Computed values

Q: What does G0W0 with the Bethe-Salpeter equation (from r²SCAN) give for Hf7TiO16 in P-1?
A: The calculated optical band gap (G0W0-BSE) is 3.92 eV and the calculated exciton binding energy included in the optical gap is 1.03 eV.

Q: What does HSE06 give for palladium diphosphide (PdP2) in C2/c?
A: The mean atomic volume is 16.7 Å³ per atom.

Task: estimate the OFR2 result for NaNiSn in Pnma.
Answer: net magnetic moment μ 0.00 μB/atom

Q: What does r2SCAN give for lead metatantalate (PbTa2O6) in P-31m?
A: The crystal density is 8.44 g/cm3, the energy relative to the most stable decomposition products is 32 meV/atom and the crystal binding energy relative to isolated atoms is 6.71 eV per atom.

Q: What does HSEsol give for CuAg7In24As16Se16 in P-42m?
A: The mean atomic volume is 27.3 Å³ per atom.

Task: estimate the r2SCAN result for a dilute Cu solute in TaW3 in Cmcm.
Answer: solution energy of Cu 1.96 eV, enthalpy of dissolution per Cu atom at saturation 1.96 eV and relaxation volume of the Cu solute -4.4 Å³

Q: What does HSE06+D3 give for monoclinic GaTe in C2/m?
A: The mean atomic volume is 28.5 Å³ per atom.
When it is measured, the volume is 29.94 Å³/atom (diffraction).

Q: What does r²SCAN+rVV10 give for CaHf8Sn7S24 in Pm?
A: The mean atomic volume is 23.3 Å³ per atom.

Q: What does r2SCAN give for Pd7SbAs2 in I4/mmm?
A: The ΔHf is -0.38 eV per atom.

Task: estimate the r2SCAN result for Hf5Ru8In5 in I4/m.
Answer: net magnetic moment μ 0.00 μB/atom

Q: What does r²SCAN+rVV10 give for Cs2CaH4 in I4/mmm?
A: The mean atomic volume is 22.7 Å³ per atom.

Q: What does learned potential, on a structure that it relaxed and DFT didn't give for the (11-20) surface of NiAs-type NiTe in P63/mmc (slab: large)?
A: The E_ads(H) from an ML potential on its own relaxed geometry without DFT relaxation is 0.01 eV, the E_ads(O) from an ML potential on its own relaxed geometry without DFT relaxation is 1.83 eV and the E_ads(H) − E_ads(O) from an MLIP (MLIP-relaxed structure, no DFT relaxation) is -1.82 eV.

Task: estimate the r2SCAN result for the (112) surface of Ba3SiO4 in I4/mcm.
Answer: work function φ 2.37 eV

Q: What does r2SCAN give for Bi2CuSbO4(TeO3)2 in P-1?
A: The crystal density is 7.20 g/cm3, the energy relative to the most stable decomposition products is 83 meV/atom and the crystal binding energy relative to isolated atoms is 3.90 eV per atom.

Task: estimate the PBEsol result for Zr3Pt10Au2 in P3m1.
Answer: G 86 GPa and tensile modulus 231 GPa

Task: estimate the r2SCAN result for Au2AsP2 in C2/m.
Answer: mean atomic volume 20.1 Å³ per atom

Q: What does HSE06 give for BaSrAl2Ge2N6 in P21?
A: The calculated smallest direct band-gap energy Eg,dir is 4.20 eV, the calculated band gap with SOC is 4.18 eV, the crystal density is 5.26 g/cm3 and the energy relative to the most stable decomposition products is 18 meV/atom.

Task: estimate the r2SCAN result for the (111) surface of ScIr3Ga2 in Cmmm.
Answer: work function φ 4.37 eV

Q: What does HSE06+D3 give for wurtzite beryllium telluride?
A: The calculated energy gap is 2.75 eV.
In experiments on BeTe (zincblende, F-43m), the band gap is 2.7 eV.

Task: estimate the DD-r²SCANH with spin-orbit coupling result for Li3Cu(C6H4O3N)4·4H2O in P1.
Answer: calculated energy gap 4.25 eV

Q: What does HSE06 give for farringtonite Mg3(PO4)2 in P21/c?
A: The calculated energy gap is 7.12 eV.

Task: estimate the r2SCAN result for the (101) surface of strontium zirconium selenide (SrZrSe3) in Pnma.
Answer: specific surface energy 0.48 J/m^2

Q: What does r²SCAN+rVV10 give for YSc3Rh4Te4 in P-43m?
A: The ΔHf is -1.20 eV per atom.

Q: What does r2SCAN give for the (111) surface of CuMnS2 in I-42d?
A: The specific surface energy is 0.60 J/m^2.